Mg3ZnAl2P2N8 in P1 by HSE06 (remark: doubtful) → reciprocal of the direction-averaged inverse hole effective mass 1.303 mₑ
V₄ZnAlC₂ in P6̄m2, no. 187, uniaxial strain ε = +3% along [11̄00] by PBEsol → density of electronic states g(E) within roughly 0.2 eV on either side of the Fermi level 0.554 states/eV per atom, E(ε) − E(0) 9.680 meV/atom, uniaxial stress (tension positive) 8.820 GPa
Ag₂SiSe₃ in P2₁/c, no. 14 by r2SCAN → reciprocal of the direction-averaged inverse hole effective mass 1.050 mₑ
Cd₃BeSe₄ in R3m, no. 160 by HSE06 → mean atomic volume 25.9 Å³/atom
BeZnHg₃Te₅ in Pm, no. 6, -2% equibiaxial strain in (001) by HSE06 → lattice parameter a 7.562 angstrom, lattice parameter b 4.360 angstrom, c lattice constant 18.70 angstrom, mass density 7.146 g cm⁻³, mean nearest-neighbour distance 2.641 angstrom, d_min(Hg–first shell) 2.779 angstrom
In₃AlP₂Sb₂ in Amm2, no. 38, uniaxial strain ε = -1% along [100] by PET-OMAD-S (machine-learned potential) → mean atomic volume 28.2 Å³/atom
Fe5CoGa2 in Pbam, -1% uniaxial strain along [100] by PBEsol → density of electronic states g(E) within roughly 0.4 eV on either side of the Fermi level 0.757 states/eV per atom, spin polarisation near the Fermi level -50.96 %, maximum site-projected spin moment 2.407 Bohr magnetons, E(ε) − E(0) 0.647 meV/atom, uniaxial stress (tension positive) -1.817 GPa
Sb₃Se₃O₂ in I4/mmm, no. 139 by r2SCAN+D3(BJ) → mass density 6.337 g cm⁻³, mean nearest-neighbour distance 2.420 angstrom, lattice parameter a 3.906 angstrom, c lattice constant 43.56 angstrom, first-shell ⟨d⟩ at the Sb site 2.465 angstrom
NaBCl₄ in Cmcm, no. 63 by LDA → mean atomic volume 21.7 Å³/atom
NaTaI6 in C2/m by r2SCANh → calculated band gap 1.80 eV
MgZnPt₆ in Fm3̄m, no. 225, -0.8% equibiaxial strain in (111) by rVV10 → mean atomic volume 15.6 Å³/atom
TiSOCl₆ in P1̄, no. 2, -2% equibiaxial strain in (001) by rev-vdW-DF2 → E(ε) − E(0) 1.469 meV/atom, mean in-plane stress σ∥ (positive = tensile) -0.367 GPa
Hf₄AuGeC₂ in P6̄m2, no. 187, +1.5% equibiaxial strain in (0001) by HSE06 → density of electronic states g(E) within roughly 0.2 eV on either side of the Fermi level 0.377 states/eV per atom, E(ε) − E(0) 6.837 meV/atom, mean in-plane stress σ∥ (positive = tensile) 4.600 GPa
Ti3Cu in Pm-3m, on the lattice of Zr3Cu by LAK → density of electronic states g(E) within roughly 0.2 eV on either side of the Fermi level 1.206 states/eV per atom, average band velocity magnitude at EF 2.268 10⁵ m/s, spin polarisation near the Fermi level 0.90 %, maximum site-projected spin moment 1.265 Bohr magnetons
UAsSe in I4/mmm, no. 139 by r2SCAN → ΔHf -1.33 eV atom⁻¹
MgAlInSiO₆ in R3, no. 146 by MACE-MPA-0 (machine-learned potential) → isotropic shear modulus μ (Hill approximation) 95.67 GPa, isotropic Young's modulus in the Voigt–Reuss–Hill (VRH) scheme 242.9 GPa, elastic stiffness constant C11 353.6 GPa, elastic stiffness constant C12 132.0 GPa, elastic stiffness constant C13 81.39 GPa, elastic stiffness constant C33 297.7 GPa
delafossite ScCuO₂ in R3̄m, no. 166, +4.5% equibiaxial strain in (0001) by HSE06 → lattice parameter a 3.374 angstrom, c lattice constant 16.72 angstrom, mass density 4.245 g cm⁻³, mean nearest-neighbour distance 1.915 angstrom, d_min(Sc–first shell) 2.170 angstrom, maximum distance from Sc to its first-shell neighbors 2.170 angstrom; vs experiment: unstrained ScCuO2 (3-layer polytype, R-3m): a = 3.216, c = 17.089 Å (diffraction)
C6H2B2Cl2O4 in P-1, at 1 GPa by HSE06+D3(BJ) (remark: doubtful) → electron effective mass m* 1.72 mₑ
W3VS8 in P-6m2 by rev-vdW-DF2 → density of electronic states g(E) within roughly 0.4 eV on either side of the Fermi level 0.177 states/eV per atom, spin polarisation near the Fermi level -14.48 %, maximum site-projected spin moment 0.643 Bohr magnetons
LuTi₃N₄ in P6₃/mmc, no. 194 by BEEF-vdW → density of electronic states g(E) within roughly 0.4 eV on either side of the Fermi level 0.372 states/eV per atom
ZrTa₃Sn₂ in Fmm2, no. 42 by r2SCAN → mass density 11.86 g cm⁻³, mean nearest-neighbour distance 2.774 angstrom, lattice parameter a 5.676 angstrom, lattice parameter b 9.529 angstrom, c lattice constant 9.027 angstrom, ⟨dNN⟩ (Sn site, 10-fold coordination) 2.875 angstrom
LiScHf₂O₆ in R3, no. 146, in the LiScPb₂O₆ lattice by N12-SX → calculated minimum vertical band gap 6.477 eV
MoNi₂Ag in P4/mmm, no. 123 by PET-OMat-S (machine-learned potential) → lowest zone-center optical phonon frequency (negative if imaginary) 97.70 cm-1
UGeO₄ in I4₁/amd, no. 141 by HSE06 (remark: doubtful: it includes the strain energy of another functional's geometry) → ΔHf -2.76 eV atom⁻¹